formula & space group & system & method & cell volume per atom [Å3/atom] & experiment \\
\hline
Hf3SiO8 & P2/m & at 3 GPa & PBE & 11.4 & - \\
Mo2ZrN3 & P63/mmc & - & PBE & 10.7 & - \\
CsLuTi$_{2}$O$_{6}$ & Amm2 & at a pressure of 1.5 GPa & revTPSS & 12.1 & - \\
W3MoS8 & Pmm2 & +1.6% biaxial strain in the (010) plane & GFN1-xTB (tight binding) & 17.6 & - \\
β1-NiZn & - & -2.4% isotropic strain within the (001) plane & PET-OMAD-S (machine-learned potential) & 11.3 & unstrained NiZn (P4/mmm): volume 12.19 Å³/atom (diffraction) \\
SrAgSi3 & I4mm & - & PET-MAD-S 1.6 (machine-learned potential) & 19.7 & - \\
HfSSe & P$\bar{3}$m1 & - & rev-vdW-DF2 & 23.4 & - \\
YGa4N5 & C2/m & - & MACE-MPA-0 (machine-learned potential) & 11.1 & - \\
W$_{4}$Se$_{5}$Te$_{3}$ & P3m1 & - & rev-vdW-DF2 & 22.5 & - \\
Zr$_{8}$Mo$_{4}$CN$_{3}$ & P$\bar{3}$m1 & at a pressure of 4 GPa & r2SCAN & 15.7 & - \\
Ta & Im$\bar{3}$m & - & SCAN & 17.6 & volume 18.06 Å³/atom (diffraction) \\
InF$_{3}$ & R$\bar{3}$c & - & PBEsol & 15.0 & volume 15.19 Å³/atom (diffraction) \\
VWO$_{5}$ & Pmm2 & +1.5% isotropic strain within the (001) plane & PBE & 13.3 & - \\
InAlO3 & R32 & +0.75% uniaxial strain along [1-100] & LDA & 10.4 & - \\
GaBAsSb & R3m & - & PET-OMAD-S (machine-learned potential) & 19.6 & - \\
rhombohedral Bi & - & - & r2SCAN & 36.6 & volume 35.39 Å³/atom (diffraction) \\
W$_{2}$MoReS$_{8}$ & P3m1 & -1.6% isotropic strain within the (0001) plane & PBE+D3(BJ) & 16.8 & - \\
A15 Nb3Sn & Pm-3n & at 3 GPa & r2SCAN & 18.3 & Nb3Sn (Pm-3n) at ambient pressure: volume 18.64 Å³/atom (diffraction) \\
Li2PdH4 & I4/mmm & -3% biaxial strain in the (001) plane & r2SCAN & 8.9 & - \\
HfZrS$_{2}$Se$_{2}$ & P$\bar{3}$m1 & - & r2SCAN+rVV10 & 24.0 & - \\
CuZnS2 & P3m1 & +1% biaxial strain in the (0001) plane & PBEsol & 18.2 & - \\
ZrCuHg2 & F-43m & +3% biaxial strain in the (001) plane & PBE & 19.5 & unstrained ZrCuHg2 (F-43m): volume 21.07 Å³/atom (diffraction) \\
GeSi3 & Fmm2 & - & PET-MAD-S 1.6 (machine-learned potential) & 21.9 & - \\
V$_{3}$Sb$_{2}$Se$_{3}$ & P$\bar{6}$2m & uniaxial strain ∥ [0001]: +1.2% & PET-OMat-S (machine-learned potential) & 20.7 & - \\